| Crystal | Space group | System | Functional | Remark | Result | experiment |
|---|---|---|---|---|---|---|
| Mn2Se6Ti | #164 | external pressure of 1 GPa | rev-vdW-DF2 | - | net magnetic moment 0.60 μB per atom | - |
| HfMoN2 | #187 | - | LAK | - | computed band gap 0.00 eV | - |
| O12Sn3SrTi4 | #38 | ε_[010] = -1.5%, uniaxial | DFT (PBEsol) | doubtful | hole mass (harmonic mean over directions) 0.770 m_e | - |
| Ga2Ir2La | #129 | - | r2SCAN+rVV10 | - | formation energy -0.80 eV per atom | - |
| α2-trititanium aluminide | - | -2.4% (10-10) biaxial strain | r2SCAN-L | - | volume 16.0 Å³ per atom | unstrained Ti3Al (P63/mmc): volume = 16.72 Å³/atom (300 K, diffraction) |
| Co6PdPtTi8 | #10 | - | SevenNet-l3i5 (machine-learned potential) | - | formation energy -0.50 eV per atom | - |
| Na2Nb2OSe3 | #156 | - | DFT (PBEsol) | - | formation energy -1.22 eV per atom | - |
| SeSiW | #129 | - | LDA (VWN) | - | computed band gap 0.00 eV | - |
| R-diniobium pentoxide | - | +1.5% biaxial (100) strain at constant perpendicular cell length | r2SCAN+rVV10 | - | computed smallest direct gap 3.347 eV | unstrained Nb2O5 (orthorhombic, Pbam): band gap = 3.5 eV |
| IrNi2Si4V2 | #156 | ε_[0001] = +1%, uniaxial | vdW-DF-C09 | - | density of states within about 0.2 eV of the Fermi level 0.546 states/eV per atom; spin polarisation near the Fermi level 40.10 %; largest spin moment on one atom 0.655 μB | - |
| Rb2VF4 | I4/mmm | spins up-up-down | DFT-LDA | - | largest spin moment on one atom 2.596 μB; energy relative to the parallel start -54.92 meV per V atom | - |
| yttrium disilicide | #191 | under +2.25% shear between [1-100] and [11-20] | DFT (PBEsol) | - | computed band gap 0.00 eV | unstrained YSi2 (phase not stated): band gap = 0 eV (metallic, no gap) |